First-principles data

SnS2 in P4_2/mnm, no. 136; PBE+D3; volume: 23.8 Å³ per atom
HfZrNb2O8 in Pmm2, no. 25; DFT-PBE; volume: 11.1 Å³ per atom
NiAgCu2 in P-3m1, no. 164; PET-OMat-S (machine-learned potential); volume: 13.1 Å³ per atom
Hg4ZnS5 in I-4m2, no. 119; PET-MAD-S 1.6 (machine-learned potential); volume: 24.7 Å³ per atom
TiSSe in P6_3mc, no. 186; rev-vdW-DF2; volume: 20.7 Å³ per atom
VTaNbC3 in P3m1; PET-MAD-S 1.6 (machine-learned potential); volume: 10.5 Å³ per atom
SiO2 in Pna2_1, no. 33, +1.2% uniaxial strain along [010]; PET-OMat-S (machine-learned potential); volume: 15.7 Å³ per atom [experimental value: unstrained SiO2 (P3121): volume 12.62 Å³/atom (diffraction)]
Ba2ZrPbO6 in P4/mmm, no. 123, +1.5% uniaxial strain along [001]; PET-OMAD-S+D3(BJ) (machine-learned potential); volume: 15.0 Å³ per atom
Cs2AuPI6 in P4/mmm, no. 123; DFT (r2SCAN); volume: 39.0 Å³ per atom
AgCu5Sn2 in Pm, no. 6, +1.5% uniaxial strain along [100]; PET-OMAD-S (machine-learned potential); volume: 14.6 Å³ per atom
CdSe in P63/mmc; PET-OMat-S (machine-learned potential); volume: 24.1 Å³ per atom [experimental value: CdSe (P63mc): volume 28.05 Å³/atom (diffraction)]
CdZnHg2Te4 in P-42m, +3% uniaxial strain along [001]; CHGNet 0.3.0 (machine-learned potential); volume: 35.0 Å³ per atom
CuSbF4 in Cmmm, no. 65, at 4 GPa; PW91; volume: 14.4 Å³ per atom
MgS in P6_3mc, no. 186, at 12 GPa; PET-MAD-S 1.6 (machine-learned potential); volume: 19.5 Å³ per atom [experimental value: MgS (Fm-3m) at ambient pressure: volume 17.61 Å³/atom (diffraction)]
SnWO5 in Pmn2_1, no. 31, -1.2% uniaxial strain along [001]; DFT-PBEsol; volume: 14.0 Å³ per atom
NaBaZrBiO6 in F-43m, no. 216, +1% biaxial strain in the (001) plane; PET-OMat-S (machine-learned potential); volume: 15.2 Å³ per atom
Cu2GeTe3 in Imm2, no. 44, +2% biaxial strain in the (100) plane; DFT-PBEsol; volume: 26.8 Å³ per atom
PtAuNi2Si2 in P3m1, no. 156; PET-OMAD-S (machine-learned potential); volume: 13.6 Å³ per atom
tetragonal CsReO4 in I4_1/amd, no. 141; AM05; volume: 22.9 Å³ per atom
ScB5N6 in P-62m, no. 189; PBE+D3(BJ); volume: 9.4 Å³ per atom
BaCaIrO4 in I4mm, no. 107; DFT-PBEsol; volume: 13.8 Å³ per atom
simple cubic As; DFT-PBEsol; volume: 19.5 Å³ per atom [experimental value: As (R-3m): volume 21.30 Å³/atom (4 K, diffraction)]
half-Heusler LiMgBi; optB88-vdW; volume: 26.4 Å³ per atom
AgCuHgI4 in P222, no. 16, +1.6% biaxial strain in the (100) plane; DFT-PBE; volume: 38.1 Å³ per atom